Relaxed structures from a DFT study of Ni on In's site in InAs (F-43m)

They can include metastable forms and reference structures, such as a clean host or a free molecule. Learned potentials proposed many of the starting structures, and made any amorphous part.

A periodic cell (As27In26Ni, charge -1), relaxed in r2SCAN+rVV10 with forces of up to 0.17 eV/Å left:
54
Lattice="9.1235 0 -9.1235 0 9.1235 -9.1235 9.1235 9.1235 0" pbc="T T T"
In 12.086 12.128 -18.18
In 15.269 15.245 -18.219
As 10.431 10.438 -16.93
As 16.951 16.838 -16.929
As 13.679 13.693 -16.737
In 6.183 9.13 -15.295
In 12.087 9.209 -15.274
In 9.194 12.132 -15.276
In 15.18 12.174 -15.188
In 12.18 15.217 -15.193
In 18.229 15.24 -15.25
As 10.654 7.601 -13.706
As 7.63 10.647 -13.703
As 13.681 10.612 -13.688
As 10.641 13.691 -13.689
As 16.722 13.696 -13.686
As 13.682 16.785 -13.687
In 12.173 6.108 -12.158
In 9.137 9.115 -12.174
In 6.076 12.155 -12.166
In 12.186 12.173 -12.184
In 15.188 15.224 -12.178
In 15.278 9.209 -12.099
In 18.178 12.142 -12.1
In 9.153 15.24 -12.113
As 10.648 4.553 -10.651
As 10.655 10.642 -10.653
As 7.602 7.603 -10.644
As 13.721 7.606 -10.647
As 4.537 10.642 -10.617
As 7.6 13.664 -10.648
As 13.683 13.698 -10.639
As 16.927 10.456 -10.455
As 10.426 16.841 -10.432
In 15.278 12.138 -9.188
In 9.123 6.072 -9.123
In 6.071 9.115 -9.108
In 12.179 9.113 -9.134
In 9.127 12.158 -9.119
In 12.106 15.247 -9.138
Ni 9.112 18.224 -9.131
As 7.598 4.552 -7.596
As 4.533 7.605 -7.593
As 10.644 7.602 -7.604
As 7.593 10.643 -7.591
As 13.713 10.641 -7.63
As 10.654 13.659 -7.589
In 3.059 3.028 -6.07
In 6.083 6.109 -6.078
In 9.113 9.114 -6.069
As 4.565 4.558 -4.558
As 7.599 7.602 -4.533
As 10.617 10.649 -4.542
In 2.943 0.008 -2.947

A periodic cell (As27In26Ni, charge +1), relaxed in r2SCAN+rVV10 with forces of up to 0.15 eV/Å left:
54
Lattice="9.1235 0 -9.1235 0 9.1235 -9.1235 9.1235 9.1235 0" pbc="T T T"
As 10.499 10.376 -16.865
As 16.894 16.941 -16.905
As 13.695 13.686 -16.743
In 9.123 6.176 -15.243
In 12.163 9.162 -15.203
In 9.15 12.099 -15.225
In 12.166 15.193 -15.207
As 10.656 7.61 -13.67
As 7.605 10.635 -13.662
As 13.687 10.66 -13.682
As 10.631 13.687 -13.674
As 16.742 13.685 -13.691
As 13.686 16.711 -13.683
In 12.154 6.067 -12.153
In 15.2 9.138 -12.175
In 12.16 12.179 -12.155
In 15.207 15.194 -12.158
In 9.126 9.118 -12.142
As 13.666 7.604 -10.655
As 10.632 4.502 -10.628
As 7.609 7.579 -10.639
As 4.584 10.632 -10.64
As 10.639 10.65 -10.639
As 7.612 13.717 -10.636
As 13.678 13.684 -10.621
As 16.855 10.36 -10.519
As 10.463 16.942 -10.475
Ni 9.121 0.06 -9.125
In 9.125 6.061 -9.123
In 2.997 6.176 -9.112
In 15.248 6.171 -9.121
In 6.107 9.117 -9.12
In 12.141 9.115 -9.128
In 3.018 12.097 -9.101
In 15.238 12.094 -9.127
In 9.121 12.18 -9.126
As 7.621 4.503 -7.614
As 4.578 7.612 -7.589
As 10.639 7.577 -7.607
As 7.608 10.649 -7.607
As 13.659 10.63 -7.605
As 10.63 13.713 -7.612
In 6.108 0.033 -6.103
In 3.036 3.084 -6.087
In 6.095 6.066 -6.092
In 9.12 9.115 -6.104
In 6.09 12.179 -6.088
As 4.562 4.563 -4.561
As 7.593 7.602 -4.58
As 10.642 10.632 -4.587
In 3.018 0.033 -3.015
In 6.092 3.083 -3.03
In 9.133 6.17 -3.002
In 9.114 12.095 -3.012

A periodic cell (As27In26Ni, charge +1, atomic moments summing to 1.5 μB), relaxed in r2SCAN+rVV10 with forces of up to 0.22 eV/Å left:
54
Lattice="9.1235 0 -9.1235 0 9.1235 -9.1235 9.1235 9.1235 0" pbc="T T T"
As 10.444 10.456 -16.923
As 16.855 16.872 -16.847
As 13.675 13.67 -16.74
In 12.108 9.168 -15.257
In 9.113 6.132 -15.231
In 9.133 12.125 -15.248
In 15.198 12.172 -15.203
As 10.646 7.608 -13.686
As 7.609 10.638 -13.67
As 13.683 10.63 -13.686
As 10.636 13.671 -13.693
As 16.731 13.671 -13.68
As 13.684 16.716 -13.685
In 6.084 6.082 -12.161
In 12.176 6.104 -12.166
In 12.17 12.172 -12.166
In 9.118 3.006 -12.123
In 9.129 9.121 -12.15
In 15.261 9.169 -12.112
As 10.648 4.553 -10.651
As 7.605 7.591 -10.639
As 13.694 7.61 -10.644
As 4.571 10.635 -10.636
As 10.645 10.645 -10.642
As 7.612 13.696 -10.636
As 13.691 13.673 -10.633
As 16.916 10.469 -10.455
As 10.519 16.872 -10.518
In 6.129 3.006 -9.125
In 12.115 3 -9.117
In 3.01 6.135 -9.13
In 9.123 6.072 -9.123
In 15.241 6.134 -9.107
In 6.093 9.121 -9.116
In 12.156 9.119 -9.127
In 9.125 12.17 -9.122
Ni 9.117 18.176 -9.129
As 7.599 4.553 -7.595
As 4.556 7.61 -7.599
As 10.641 7.589 -7.608
As 7.602 10.646 -7.602
As 13.677 10.635 -7.609
As 10.638 13.693 -7.607
In 6.107 0.029 -6.098
In 3.043 3.069 -6.085
In 6.078 6.104 -6.073
In 12.165 6.08 -6.085
In 9.12 9.119 -6.095
As 4.563 4.56 -4.56
As 7.603 7.609 -4.556
As 10.637 10.637 -4.575
In 3.019 0.029 -3.02
In 6.086 3.072 -3.031
In 9.141 6.132 -3.011

A periodic cell (As27In26Ni, charge -3), relaxed in r2SCAN+rVV10 with forces of up to 0.10 eV/Å left:
54
Lattice="9.1235 0 -9.1235 0 9.1235 -9.1235 9.1235 9.1235 0" pbc="T T T"
In 12.078 12.073 -18.175
In 15.275 15.291 -18.131
As 10.398 10.419 -16.979
As 16.89 16.946 -16.874
As 13.671 13.662 -16.753
In 12.069 9.23 -15.306
In 9.206 12.074 -15.295
In 18.151 15.284 -15.264
In 15.179 12.176 -15.173
In 12.17 15.167 -15.197
In 15.255 18.194 -15.238
As 10.639 7.617 -13.72
As 13.685 10.592 -13.684
As 7.594 10.668 -13.693
As 10.615 13.665 -13.696
As 16.758 13.66 -13.665
As 13.69 16.702 -13.682
In 9.125 9.136 -12.183
In 12.196 12.177 -12.192
In 15.208 15.166 -12.164
In 12.166 6.146 -12.143
In 15.311 9.246 -12.052
In 18.187 12.08 -12.062
In 6.115 12.217 -12.138
In 9.24 15.294 -12.084
In 12.139 18.192 -12.112
As 4.562 10.669 -10.656
As 10.662 4.553 -10.648
As 7.605 7.599 -10.644
As 13.733 7.627 -10.622
As 10.65 10.655 -10.64
As 13.709 13.657 -10.613
As 7.622 13.757 -10.622
As 10.507 16.944 -10.473
As 16.98 10.435 -10.382
In 15.304 12.08 -9.173
In 12.116 15.28 -9.216
In 9.13 6.06 -9.116
In 6.069 9.136 -9.121
In 12.193 9.142 -9.107
In 9.132 12.204 -9.114
Ni 9.128 18.156 -9.121
As 7.601 4.553 -7.58
As 4.535 7.616 -7.606
As 10.649 7.606 -7.592
As 7.609 10.655 -7.593
As 13.701 10.669 -7.572
As 10.646 13.747 -7.602
In 3.039 3.092 -6.077
In 6.109 6.146 -6.075
In 9.137 9.141 -6.044
As 4.575 4.612 -4.547
As 7.624 7.627 -4.503
As 10.672 10.667 -4.535

A periodic cell (As27In26Ni, charge -2, atomic moments summing to 0.8 μB), relaxed in r2SCAN+rVV10 with forces of up to 0.23 eV/Å left:
54
Lattice="9.1235 0 -9.1235 0 9.1235 -9.1235 9.1235 9.1235 0" pbc="T T T"
In 12.083 12.107 -18.182
In 15.269 15.254 -18.185
As 10.439 10.449 -16.928
As 16.916 16.87 -16.905
As 13.672 13.68 -16.744
In 12.086 9.205 -15.28
In 9.191 12.109 -15.282
In 18.192 15.251 -15.259
In 15.291 18.218 -15.282
In 15.18 12.174 -15.187
In 12.18 15.202 -15.192
As 10.645 7.599 -13.713
As 13.681 10.607 -13.688
As 7.612 10.653 -13.703
As 10.631 13.68 -13.696
As 16.73 13.684 -13.679
As 13.682 16.767 -13.687
In 12.168 6.11 -12.157
In 9.13 9.12 -12.183
In 6.088 12.165 -12.156
In 12.186 12.175 -12.187
In 15.188 15.208 -12.178
In 15.282 9.208 -12.092
In 18.181 12.119 -12.095
In 9.188 15.253 -12.104
In 12.083 18.219 -12.083
As 10.649 4.553 -10.652
As 10.652 10.642 -10.651
As 7.601 7.603 -10.645
As 13.722 7.604 -10.641
As 4.541 10.65 -10.635
As 7.607 13.693 -10.642
As 13.691 13.685 -10.632
As 16.92 10.468 -10.454
As 10.46 16.873 -10.456
In 15.281 12.116 -9.185
In 12.105 15.255 -9.174
In 9.124 6.067 -9.123
In 6.062 9.12 -9.116
In 12.187 9.12 -9.127
In 9.127 12.17 -9.12
Ni 9.113 18.226 -9.13
As 7.597 4.553 -7.594
As 4.531 7.602 -7.6
As 10.645 7.602 -7.603
As 7.595 10.642 -7.595
As 13.709 10.649 -7.61
As 10.648 13.689 -7.596
In 3.048 3.039 -6.078
In 6.088 6.11 -6.079
In 9.12 9.12 -6.061
As 4.565 4.567 -4.558
As 7.607 7.602 -4.527
As 10.635 10.653 -4.541

A periodic cell (As27In26Ni, atomic moments summing to 0.9 μB), relaxed in r2SCAN+rVV10:
54
Lattice="9.1235 0 -9.1235 0 9.1235 -9.1235 9.1235 9.1235 0" pbc="T T T"
In 12.129 12.122 -18.191
In 15.262 15.272 -18.222
As 16.895 16.881 -16.896
As 10.53 10.462 -16.834
As 13.696 13.698 -16.735
In 9.107 6.152 -15.253
In 6.148 9.136 -15.256
In 12.148 9.174 -15.218
In 9.181 12.124 -15.235
In 15.203 12.185 -15.195
In 12.179 15.212 -15.193
As 10.661 7.598 -13.689
As 7.622 10.64 -13.684
As 13.689 10.648 -13.68
As 10.639 13.698 -13.672
As 16.743 13.694 -13.686
As 13.69 16.751 -13.679
In 9.138 9.116 -12.161
In 6.09 12.171 -12.154
In 12.176 12.185 -12.163
In 15.201 15.21 -12.166
In 12.162 6.082 -12.15
In 15.23 9.171 -12.143
In 18.209 12.12 -12.117
In 9.152 15.271 -12.112
As 13.698 7.599 -10.652
As 10.646 4.521 -10.633
As 7.609 7.592 -10.636
As 4.559 10.638 -10.624
As 10.65 10.648 -10.643
As 7.604 13.695 -10.644
As 13.684 13.694 -10.622
As 16.848 10.451 -10.525
As 10.473 16.88 -10.477
In 15.256 12.118 -9.157
Ni 9.133 0.07 -9.115
In 9.128 6.062 -9.117
In 2.988 6.154 -9.134
In 6.084 9.117 -9.107
In 12.17 9.118 -9.13
In 9.125 12.178 -9.121
As 7.614 4.521 -7.598
As 4.556 7.6 -7.585
As 10.645 7.593 -7.601
As 7.602 10.649 -7.596
As 13.692 10.637 -7.609
As 10.648 13.691 -7.596
In 3.046 3.052 -6.077
In 6.095 6.082 -6.085
In 9.116 9.117 -6.077
As 4.568 4.556 -4.554
As 10.636 10.639 -4.556
As 7.594 7.597 -4.55
In 2.987 0.012 -2.979

A periodic cell (As27In26Ni, atomic moments summing to 2.2 μB), relaxed in r2SCAN+rVV10 with forces of up to 0.21 eV/Å left:
54
Lattice="9.1235 0 -9.1235 0 9.1235 -9.1235 9.1235 9.1235 0" pbc="T T T"
In 15.236 15.254 -18.221
As 10.45 10.469 -16.921
As 16.839 16.874 -16.836
As 13.673 13.665 -16.742
In 12.106 9.165 -15.263
In 9.13 12.112 -15.257
In 9.103 6.13 -15.231
In 15.199 12.167 -15.201
In 12.162 15.19 -15.209
As 10.643 7.613 -13.69
As 7.601 10.646 -13.674
As 13.682 10.628 -13.687
As 10.63 13.666 -13.697
As 16.737 13.667 -13.678
As 13.684 16.71 -13.686
In 12.172 6.104 -12.165
In 9.124 9.123 -12.157
In 12.169 12.167 -12.17
In 15.207 15.192 -12.161
In 9.122 2.997 -12.114
In 15.262 9.167 -12.107
In 9.151 15.254 -12.135
As 10.648 4.564 -10.648
As 7.603 7.594 -10.643
As 13.692 7.615 -10.64
As 4.571 10.645 -10.645
As 10.644 10.645 -10.643
As 7.615 13.708 -10.632
As 13.693 13.666 -10.631
As 16.912 10.482 -10.458
As 10.535 16.874 -10.53
In 6.135 2.996 -9.121
In 12.11 2.99 -9.12
In 3.015 6.13 -9.141
In 9.123 6.077 -9.121
In 6.088 9.123 -9.122
In 12.161 9.124 -9.121
In 9.124 12.168 -9.122
Ni 9.117 18.166 -9.129
As 7.599 4.562 -7.595
As 4.557 7.612 -7.602
As 10.642 7.596 -7.604
As 7.603 10.645 -7.604
As 13.677 10.646 -7.6
As 10.634 13.705 -7.612
In 6.102 0.011 -6.096
In 3.039 3.074 -6.085
In 6.081 6.104 -6.071
In 9.124 9.124 -6.086
As 4.564 4.571 -4.558
As 7.606 7.615 -4.551
As 10.646 10.647 -4.571
In 3.025 0.011 -3.023
In 6.092 3.073 -3.029

A periodic cell (As64In63Ni, charge -1, atomic moments summing to 1.6 μB), relaxed in r2SCAN+rVV10:
128
Lattice="-12.1647 0 12.1647 0 12.1647 12.1647 -12.1647 12.1647 0" pbc="T T T"
As -13.683 13.681 4.55
As -4.56 4.558 4.559
As -7.603 7.602 4.561
As -10.638 10.642 4.558
In -6.083 6.08 6.081
In -9.131 9.121 6.083
In -12.163 12.163 6.072
In -6.083 12.167 6.082
In -15.199 15.2 6.075
As -7.605 4.558 7.605
As -10.646 7.593 7.61
As -4.562 7.601 7.602
As -13.685 10.643 7.601
As -7.604 10.642 7.604
As -16.727 13.684 7.603
As -10.646 13.687 7.602
As -13.684 16.729 7.602
In -9.139 6.058 9.138
In -12.169 9.12 9.125
In -6.082 9.122 9.131
In -15.206 12.162 9.124
In -9.124 12.168 9.124
In -18.254 15.2 9.131
In -12.161 15.211 9.125
In -15.198 18.258 9.131
As -13.682 7.593 10.648
As -7.61 7.593 10.646
As -16.728 10.643 10.645
As -10.645 10.643 10.645
As -4.555 10.643 10.639
As -19.779 13.681 10.646
As -13.685 13.687 10.644
As -7.602 13.686 10.646
As -16.727 16.729 10.645
As -10.645 16.738 10.645
As -13.685 19.791 10.644
As -10.652 4.52 10.652
Ni -12.18 0.117 12.152
In -12.165 6.054 12.166
In -15.205 9.12 12.162
In -9.125 9.12 12.169
In -18.258 12.163 12.168
In -12.165 12.166 12.165
In -6.072 12.163 12.163
In -21.342 15.131 12.21
In -15.205 15.211 12.168
In -9.125 15.212 12.162
In -18.242 18.252 12.174
In -12.165 18.271 12.165
In -15.132 21.373 12.194
As -13.499 22.977 13.52
As -22.901 13.499 13.591
As -13.677 4.519 13.679
As -16.719 7.593 13.684
As -10.647 7.593 13.682
As -19.771 10.642 13.692
As -13.684 10.643 13.685
As -7.601 10.642 13.685
As -16.727 13.687 13.684
As -10.644 13.687 13.685
As -4.549 13.681 13.684
As -19.784 16.71 13.675
As -13.684 16.738 13.684
As -7.603 16.729 13.685
As -16.698 19.803 13.667
As -10.644 19.788 13.686
In -12.192 21.363 15.143
In -15.132 24.298 15.134
In -15.191 6.058 15.191
In -18.247 9.121 15.199
In -12.161 9.12 15.205
In -21.3 12.191 15.195
In -15.206 12.168 15.206
In -9.124 12.162 15.206
In -24.283 15.13 15.152
In -18.247 15.214 15.206
In -12.168 15.211 15.205
In -6.077 15.2 15.198
In -21.286 18.24 15.208
In -15.204 18.269 15.204
In -9.132 18.258 15.197
In -18.235 21.291 15.207
As -13.683 7.593 16.72
As -16.725 10.642 16.726
As -10.644 10.642 16.729
As -19.765 13.693 16.729
As -13.683 13.686 16.727
As -7.603 13.684 16.726
As -22.819 16.71 16.71
As -16.722 16.739 16.722
As -10.645 16.729 16.726
As -19.768 19.773 16.726
As -13.67 19.798 16.704
As -16.701 22.827 16.702
In -15.198 9.122 18.248
In -21.288 15.214 18.247
In -15.205 15.214 18.248
In -18.247 18.253 18.248
In -12.173 18.252 18.242
In -15.208 21.291 18.237
In -18.248 24.323 18.247
In -12.166 12.163 18.258
In -9.131 15.2 18.253
In -24.32 18.253 18.253
In -21.286 21.291 18.259
As -13.69 10.643 19.775
As -16.731 13.695 19.763
As -10.645 13.68 19.78
As -19.772 16.739 19.773
As -13.677 16.717 19.779
As -22.827 19.804 19.796
As -16.725 19.773 19.769
As -19.792 22.827 19.794
In -15.197 12.195 21.298
In -12.209 15.142 21.331
In -18.246 15.214 21.29
In -15.208 18.24 21.288
In -21.29 18.27 21.291
In -18.259 21.29 21.288
In -24.299 21.374 21.364
In -21.36 24.298 21.363
As -16.715 16.717 22.818
As -19.79 19.798 22.826
As -13.606 13.535 22.888
As -22.974 22.98 22.997
In -15.163 15.142 24.286
In -18.253 18.252 24.322
In -21.351 21.363 24.303

A periodic cell (As64In63Ni, atomic moments summing to 2.2 μB), relaxed in r2SCAN+rVV10:
128
Lattice="-12.1647 0 12.1647 0 12.1647 12.1647 -12.1647 12.1647 0" pbc="T T T"
In -6.078 6.08 0
In -6.081 3.046 3.041
In -9.128 6.097 3.036
In -3.042 6.084 3.043
As -4.562 4.564 4.564
As -7.603 7.608 4.561
As -10.65 10.65 4.555
As -13.686 13.683 4.557
In -6.082 0.001 6.082
In -9.123 3.046 6.083
In -3.039 3.045 6.082
In -12.165 6.08 6.086
In -6.082 6.089 6.083
In 0.001 6.08 6.079
In -9.126 9.13 6.077
In -12.166 12.167 6.081
As -7.601 4.564 7.602
As -10.646 7.607 7.602
As -4.56 7.608 7.604
As -13.689 10.643 7.6
As -7.605 10.649 7.604
As -16.725 13.685 7.602
As -10.643 13.69 7.602
As -13.684 16.73 7.606
In -6.082 3.045 9.124
In -9.122 6.084 9.122
In -3.035 6.096 9.129
In -12.168 9.126 9.124
In -6.078 9.13 9.125
In -15.206 12.165 9.123
In -9.126 12.169 9.126
In -12.163 15.208 9.126
As -10.643 4.56 10.644
As -13.686 7.601 10.643
As -7.602 7.606 10.646
As -16.728 10.643 10.64
As -10.644 10.644 10.645
As -4.557 10.649 10.649
As -19.771 13.683 10.642
As -13.685 13.686 10.644
As -7.601 13.689 10.644
As -16.723 16.731 10.644
As -10.642 16.731 10.643
As -13.679 19.784 10.649
In -12.164 6.079 12.165
In -6.086 6.08 12.165
In -15.205 9.126 12.162
In -9.123 9.125 12.168
In -18.247 12.167 12.162
In -12.165 12.166 12.165
In -6.081 12.167 12.168
In -21.342 15.151 12.17
In -15.204 15.208 12.166
In -9.124 15.208 12.164
In -12.164 18.255 12.165
In -15.16 21.339 12.182
Ni -12.166 24.318 12.166
As -22.96 13.53 13.53
As -13.54 22.955 13.54
As -13.684 4.559 13.686
As -16.726 7.606 13.683
As -10.642 7.601 13.687
As -19.772 10.649 13.679
As -13.684 10.644 13.685
As -7.6 10.643 13.689
As -16.727 13.689 13.685
As -10.643 13.686 13.686
As -4.558 13.684 13.688
As -19.792 16.701 13.67
As -13.686 16.732 13.686
As -7.605 16.73 13.685
As -16.711 19.785 13.677
As -10.648 19.784 13.679
In -18.251 9.13 15.204
In -12.161 9.126 15.206
In -21.34 12.179 15.152
In -15.204 12.169 15.204
In -9.123 12.165 15.206
In -24.322 15.149 15.15
In -18.255 15.207 15.204
In -12.166 15.208 15.204
In -21.291 18.234 15.202
In -15.208 18.253 15.207
In -18.242 21.287 15.207
In -12.183 21.339 15.161
In -15.16 24.317 15.16
As -13.682 7.606 16.727
As -16.724 10.648 16.725
As -10.639 10.643 16.728
As -19.788 13.676 16.705
As -13.685 13.689 16.727
As -7.602 13.685 16.727
As -22.822 16.7 16.701
As -16.728 16.725 16.727
As -10.644 16.73 16.723
As -19.77 19.762 16.722
As -13.678 19.784 16.711
As -16.708 22.817 16.708
In -18.247 12.168 18.247
In -12.161 12.166 18.248
In -21.289 15.206 18.239
In -18.247 18.247 18.247
In -15.208 21.288 18.242
In -15.203 9.13 18.252
In -15.205 15.207 18.254
In -21.285 21.287 18.252
As -13.678 10.649 19.773
As -16.705 13.677 19.788
As -10.641 13.683 19.771
As -19.766 16.724 19.766
As -13.672 16.701 19.791
As -22.816 19.784 19.783
As -16.723 19.762 19.77
As -19.785 22.817 19.785
In -15.153 12.179 21.341
In -18.239 15.206 21.29
In -12.17 15.152 21.341
In -15.203 18.235 21.291
In -21.286 18.253 21.286
In -24.309 21.341 21.334
In -18.251 21.287 21.286
In -21.333 24.318 21.334
As -16.7 16.7 22.823
As -19.782 19.784 22.817
As -13.531 13.531 22.959
As -22.954 22.96 22.956
In -15.15 15.15 24.324
In -21.333 21.341 24.31

A periodic cell (As27In26Ni, charge +1), relaxed in HSE06 with forces of up to 0.15 eV/Å left:
54
Lattice="9.1235 0 -9.1235 0 9.1235 -9.1235 9.1235 9.1235 0" pbc="T T T"
As 16.891 16.95 -16.9
As 10.533 10.363 -16.828
As 13.697 13.692 -16.744
In 9.13 6.175 -15.245
In 12.185 9.142 -15.182
In 9.15 12.101 -15.225
In 15.215 12.183 -15.213
In 12.164 15.193 -15.207
As 10.656 7.607 -13.665
As 7.612 10.635 -13.661
As 13.687 10.675 -13.682
As 10.63 13.692 -13.671
As 16.746 13.69 -13.692
As 13.686 16.714 -13.683
In 12.159 12.184 -12.153
In 15.209 15.193 -12.158
In 9.129 9.115 -12.139
As 13.662 7.6 -10.655
As 10.631 4.501 -10.627
As 7.609 7.578 -10.638
As 16.826 10.344 -10.55
As 4.583 10.631 -10.633
As 10.639 10.654 -10.64
As 7.61 13.716 -10.639
As 13.678 13.69 -10.619
As 10.466 16.949 -10.481
Ni 9.123 0.093 -9.124
In 9.125 6.058 -9.122
In 2.995 6.176 -9.107
In 15.249 6.17 -9.129
In 6.109 9.114 -9.116
In 12.139 9.113 -9.132
In 3.017 12.099 -9.101
In 15.238 12.094 -9.126
In 9.121 12.181 -9.125
As 7.621 4.501 -7.614
As 4.581 7.608 -7.59
As 10.64 7.578 -7.607
As 13.659 10.629 -7.61
As 7.607 10.654 -7.607
As 10.632 13.713 -7.61
In 6.104 0.048 -6.098
In 3.036 3.078 -6.087
In 6.093 6.059 -6.094
In 9.116 9.112 -6.108
As 4.562 4.558 -4.561
As 7.591 7.598 -4.585
As 10.637 10.631 -4.589
In 6.055 9.121 -3.072
In 3.022 0.048 -3.021
In 6.091 3.076 -3.031
In 3.029 6.059 -3.03
In 9.125 6.169 -3.003
In 9.115 12.097 -3.013

A periodic cell (As27In26Ni, charge +1), relaxed in HSE06 with forces of up to 0.11 eV/Å left:
54
Lattice="9.1235 0 -9.1235 0 9.1235 -9.1235 9.1235 9.1235 0" pbc="T T T"
In 12.149 12.11 -18.201
As 16.841 16.883 -16.852
As 10.591 10.475 -16.781
As 13.698 13.693 -16.74
In 9.112 6.166 -15.248
In 12.18 9.134 -15.192
In 9.174 12.109 -15.222
In 15.215 12.187 -15.215
In 12.169 15.201 -15.201
As 10.652 7.596 -13.668
As 7.615 10.639 -13.677
As 13.684 10.661 -13.683
As 10.629 13.694 -13.668
As 16.743 13.691 -13.697
As 13.686 16.722 -13.682
In 6.084 6.077 -12.162
In 6.093 12.177 -12.156
In 12.155 12.187 -12.153
In 9.125 9.122 -12.149
As 13.666 7.59 -10.65
As 10.641 4.499 -10.634
As 7.613 7.575 -10.634
As 16.773 10.47 -10.602
As 4.571 10.638 -10.631
As 10.637 10.653 -10.639
As 7.601 13.708 -10.645
As 13.674 13.691 -10.625
As 10.519 16.886 -10.526
Ni 9.122 0.119 -9.122
In 9.125 6.044 -9.123
In 2.996 6.166 -9.124
In 15.25 6.162 -9.107
In 6.099 9.122 -9.122
In 12.146 9.119 -9.13
In 15.226 12.111 -9.142
In 9.118 12.192 -9.127
As 7.614 4.499 -7.605
As 4.582 7.596 -7.593
As 10.636 7.574 -7.61
As 13.672 10.632 -7.614
As 7.607 10.652 -7.607
As 10.638 13.705 -7.605
In 6.115 0.008 -6.106
In 3.034 3.055 -6.087
In 6.096 6.053 -6.092
In 9.117 9.118 -6.1
As 4.561 4.548 -4.562
As 7.595 7.592 -4.576
As 10.631 10.633 -4.575
In 6.06 9.123 -3.062
In 3.015 0.012 -3.01
In 3.029 6.054 -3.03
In 9.141 6.161 -2.997
In 9.098 12.111 -3.021

A periodic cell (As27In26Ni, net moment 3 μB), relaxed in HSE06:
54
Lattice="9.1235 0 -9.1235 0 9.1235 -9.1235 9.1235 9.1235 0" pbc="T T T"
In 12.107 12.114 -18.232
In 15.217 15.246 -18.212
As 10.489 10.496 -16.883
As 16.762 16.822 -16.765
As 13.663 13.659 -16.741
In 12.111 9.177 -15.26
In 9.142 12.114 -15.265
In 9.09 6.126 -15.216
In 15.198 12.171 -15.198
In 12.161 15.196 -15.21
As 10.645 7.611 -13.694
As 13.683 10.628 -13.687
As 7.599 10.651 -13.676
As 10.63 13.66 -13.706
As 16.739 13.66 -13.665
As 13.684 16.713 -13.685
In 6.086 6.073 -12.159
In 12.168 6.105 -12.166
In 9.124 9.125 -12.164
In 12.172 12.171 -12.171
In 9.163 15.247 -12.151
In 9.11 2.995 -12.106
In 15.257 9.179 -12.112
As 10.649 4.559 -10.648
As 7.603 7.598 -10.644
As 13.694 7.611 -10.644
As 10.643 10.646 -10.643
As 4.574 10.652 -10.647
As 7.617 13.724 -10.63
As 13.704 13.66 -10.629
As 10.608 16.824 -10.603
As 16.876 10.502 -10.491
In 3.031 6.125 -9.152
In 6.139 2.996 -9.133
In 9.123 6.078 -9.122
In 6.083 9.124 -9.122
In 12.166 9.125 -9.122
In 9.124 12.179 -9.122
Ni 9.118 18.117 -9.126
As 7.599 4.558 -7.596
As 4.556 7.61 -7.599
As 10.643 7.599 -7.603
As 7.604 10.647 -7.603
As 13.674 10.652 -7.597
As 10.631 13.722 -7.614
In 6.079 0.027 -6.078
In 3.028 3.081 -6.092
In 6.084 6.105 -6.075
In 9.124 9.125 -6.08
As 4.563 4.565 -4.559
As 10.649 10.651 -4.569
As 7.604 7.612 -4.548
In 3.047 0.027 -3.041
In 6.1 3.081 -3.026

A periodic cell (As27In26Ni, charge -3), relaxed in HSE06:
54
Lattice="9.1235 0 -9.1235 0 9.1235 -9.1235 9.1235 9.1235 0" pbc="T T T"
In 12.077 12.077 -18.167
In 15.278 15.291 -18.131
As 10.404 10.426 -16.973
As 16.887 16.939 -16.87
As 13.674 13.666 -16.752
In 12.068 9.235 -15.305
In 9.21 12.076 -15.297
In 18.15 15.287 -15.264
In 15.178 12.179 -15.17
In 12.175 15.167 -15.193
In 15.258 18.188 -15.242
As 10.641 7.619 -13.719
As 13.687 10.592 -13.683
As 7.598 10.668 -13.7
As 10.616 13.667 -13.693
As 16.76 13.664 -13.666
As 13.691 16.71 -13.679
In 9.125 9.136 -12.184
In 12.198 12.179 -12.193
In 15.207 15.167 -12.165
In 12.165 6.141 -12.144
In 15.312 9.246 -12.052
In 18.18 12.084 -12.06
In 6.112 12.205 -12.139
In 9.241 15.295 -12.084
In 12.133 18.187 -12.109
As 4.554 10.668 -10.65
As 10.663 4.551 -10.648
As 7.606 7.599 -10.643
As 13.731 7.626 -10.622
As 10.652 10.657 -10.643
As 13.706 13.663 -10.613
As 7.621 13.751 -10.625
As 10.509 16.938 -10.475
As 16.973 10.441 -10.389
In 15.305 12.085 -9.183
In 12.114 15.283 -9.216
In 9.13 6.057 -9.116
In 6.068 9.137 -9.121
In 12.193 9.142 -9.107
In 9.133 12.203 -9.113
Ni 9.127 18.163 -9.121
As 7.6 4.551 -7.581
As 4.534 7.619 -7.604
As 10.652 7.602 -7.591
As 7.606 10.657 -7.59
As 13.71 10.669 -7.578
As 10.647 13.745 -7.599
In 3.038 3.08 -6.08
In 6.107 6.141 -6.076
In 9.139 9.142 -6.045
As 4.573 4.603 -4.549
As 7.624 7.627 -4.507
As 10.667 10.668 -4.528
